Computed values

With GLLB-SC, we obtain for CaC2-II (No. 15) a calculated lowest direct band-gap energy E_dir of 4.514 eV.
Calculations on the (010) orthorhombic ZnSiN2 surface (film 9.4 angstroms in thickness) with HSE06@PBE yield a calculated lowest direct band-gap energy E_dir of 4.173 eV.
With DFT (LDA), we obtain for the (11-20) surface of GaBP2 (P3m1) (3.5 Å film) a calculated lowest direct band-gap energy E_dir of 1.247 eV.
Calculations on the (11-20) Hg2Mg3S4Se surface (No. 160) (film 4.1 angstroms in thickness) with RPBE yield a calculated lowest direct band-gap energy E_dir of 2.365 eV.
With HSE06@PBE, we obtain for MoWSe4 (No. 12) a calculated lowest direct band-gap energy E_dir of 1.660 eV. Measurements on MoWSe4 (alloy, P63/mmc) find a smallest direct gap of 1.6 eV (80 K, reflectance).
With hybrid DFT (HSE06), we obtain for Cd3S2Se (P3m1) a calculated lowest direct band-gap energy E_dir of 1.649 eV.
Calculations on the (11-20) surface of LaAgO2 (P63/mmc) (9.6 Å film) with PBE+D3(BJ) yield a calculated lowest direct band-gap energy E_dir of 2.397 eV.
With LAK, we obtain for the (10-10) wurtzite GaN surface (No. 186) (film 11.2 angstroms in thickness) a calculated lowest direct band-gap energy E_dir of 2.003 eV. In the lab, bulk GaN (2H, P63mc) shows a band gap of 3.4 eV.